When cubic BaSr3Te4 in Pm-3m, no. 221 is calculated with LDA, the volume is 36.4 Å³/atom.
We ran PET-OMAD-S (machine-learned potential) on fcc potassium and found that its volume is 71.0 Å³/atom. Measurements on K (Im-3m) find a volume of 75.62 Å³/atom (diffraction).
We ran r2SCAN on trigonal Zr2CP in P-3m1, no. 164 and found that its volume is 15.7 Å³/atom.
When LaAl3 in P63/mmc is calculated with r2SCAN, the volume is 24.8 Å³/atom.
When bcc molybdenum is calculated with SCAN, the volume is 15.6 Å³/atom. In experiments on Mo (Im-3m), the volume is 15.59 Å³/atom (diffraction).
We ran PET-OMat-S (machine-learned potential) on trigonal SnSi3 in P3m1, no. 156 and found that its volume is 23.9 Å³/atom.
When rock-salt titanium nitride (uniaxial strain ∥ [111]: -1%) is calculated with GFN1-xTB (tight binding), the volume is 9.1 Å³/atom. As measured, unstrained TiN (Fm-3m) has a volume of 9.51 Å³/atom (diffraction).
When Al2PSb in P-4m2 (+1% uniaxial strain along [100]) is calculated with PBE+D3(BJ), the volume is 24.4 Å³/atom.
When tetragonal TiSb2 (titanium diantimonide) in I4/mcm, no. 140 (+1.5% (001) biaxial strain) is calculated with PBEsol, the volume is 21.3 Å³/atom. Measurements on unstrained TiSb2 (I4/mcm) find a volume of 21.42 Å³/atom (293 K, diffraction).
We ran PBEsol on rhombohedral InGaN2 in R3m, no. 160 and found that its volume is 13.4 Å³/atom.
We ran PET-MAD-S 1.6 (machine-learned potential) on beta-LiAg in Pm-3m, no. 221 and found that its volume is 15.6 Å³/atom. Experimentally, LiAg (Pm-3m) has a volume of 15.90 Å³/atom (diffraction).
We ran r2SCAN on tetragonal Ta2Si (ditantalum silicide) in I4/mcm, no. 140 (+3% (110) biaxial strain) and found that its volume is 16.7 Å³/atom.